Computed values

[r2SCAN] Pd6AlSe2 (I4mm): atomic volume = 17.0 Å3/atom
[r²SCAN+rVV10] thallium hafnium chloride (Tl2HfCl6) (Fm-3m, cubic): ΔE_f = -1.84 eV per atom
[HSE06] alpha-gallium germanium telluride: calculated bandgap energy = 0.91 eV
[PBE] Rh1 Tl2 (I4/mcm, tetragonal): ρ = 12.71 g/cc, decomposition energy (negative if stable) = 34 meV atom⁻¹, cohesive energy per atom = 3.21 eV per atom, N(E_F) = 0.57 per eV per atom
[r²SCAN+rVV10] As2 Au2 K3 Na1 (C2/m, monoclinic): min. optical phonon freq. (Γ point) = 21 cm⁻¹, wavenumber of the highest vibrational mode at the Brillouin zone center with TO–LO splitting = 282 cm⁻¹
[HSE06] V2O5 (C2): calculated direct band gap = 3.08 eV; vs experiment: V2O5 (Pmmn): smallest direct gap 2.3 eV (powder, diffuse reflectance)
[PBEsol] SrAl2H2 (P-3m1): electron-phonon-coupling-weighted log-average phonon energy = 22.2 meV, λ × mean-squared phonon energy = 160 meV²
[PBEsol, at 300 K with vibrations] Cu2 Ga1 Zn1 (P-3m1, trigonal): vibrationally corrected PBEsol equilibrium volume at 300 K = 13.60 Å3/atom
[r²SCAN+rVV10] 2D layered perovskite cesium antimony iodide: ρ = 4.69 g/cc, decomposition energy (negative if stable) = -46 meV atom⁻¹, cohesive energy per atom = 2.53 eV per atom
[r²SCAN+rVV10] TlSe-type In0.5Ga0.5Te (I4/mcm, tetragonal): ΔE_f = -0.35 eV per atom
[r²SCAN+D4] Nb1 O5 Ta1 (P-1, triclinic): atomic volume = 11.9 Å3/atom
[HSE06] K2Pb2Si2O7 (P-3m1): calculated direct band gap = 4.44 eV, calculated band gap with SOC = 4.19 eV
[r2SCAN] Ac1 F2 La1 O2 (P-4m2, tetragonal): ΔE_f = -4.09 eV per atom
[r2SCAN] Ga2 Mg1 Y2 (P4/mbm, tetragonal): atomic volume = 23.3 Å3/atom
[r²SCAN+rVV10] NiSiSe (Pca21): static dielectric constant κ = 30.7
[PBEsol] Lu1 S6 Zr3 (C2/m, monoclinic): ΔE_f = -1.79 eV per atom